Simulation summary

Calculations on TlO₄Cl in F-43m ((001) in-plane biaxial strain of +3%, no out-of-plane cell relaxation) with HSE06 yield a theoretical E_gap of 6.15 eV. With PBEsol, we obtain for Sn₂PdLi in Fm-3m a stiffness matrix element C44 of 16.55 GPa, a Poisson's ratio ν_H in the Hill approximation of 0.418, a longitudinal wave speed c_L in a polycrystal of 3.583 km/s, a polycrystalline shear wave velocity of 1.342 km/s and a Debye temperature derived from elastic moduli of 171.1 K. Calculations on LuGdO₃ in P3m1 (cell parameters taken from LaLuO₃) with MACE-MPA-0 (machine-learned potential) yield a stiffness matrix element C11 of 155.7 GPa, a stiffness matrix element C12 of 100.8 GPa, a stiffness matrix element C13 of 50.64 GPa, a stiffness matrix element C33 of 117.8 GPa and a stiffness matrix element C44 of 31.80 GPa. With r²SCAN+SOC, we obtain for SnMgSiO₅ in Amm2 (under uniaxial strain of +2.4% in the [001] direction, other dimensions fixed) (remark: doubtful) a hole effective mass (harmonic mean over directions) of 2.763 mₑ. With PBE, we obtain for SnHgSeTe in R3m a ΔH_f of -0.23 eV per atom. With PBEsol, we obtain for PbIn₆Au₂ in P-3m1 a ΔH_f of -0.12 eV per atom. Calculations on TaBiSe₄ in I4₁/amd with PET-MAD-S 1.6 (machine-learned potential) yield a cell volume per atom of 52.6 Å3/atom. With PBEsol, we obtain for ZnSnBr6 in R-3 a ΔH_f of -0.78 eV per atom. In experiments on SiO2 (C2221), the volume is 15.08 Å³/atom (diffraction). With PBE, we obtain for orthorhombic tridymite (SiO₂) in C222₁ a cell volume per atom of 15.8 Å3/atom. Calculations on NaBaZrBiO6 in F-43m with WC yield a theoretical E_gap of 0.91 eV. Calculations on ordered WSe₁.₅Te₀.₅ in C2/m with LDA (remark: doubtful: it includes the strain energy of another functional's geometry) yield a ΔH_f of -0.42 eV per atom. With PBE, we obtain for ordered NaBr₀.₇₅Cl₀.₂₅ in Pm-3m a lowest optical phonon frequency at Γ (imaginary shown as negative) of 56.51 1/cm.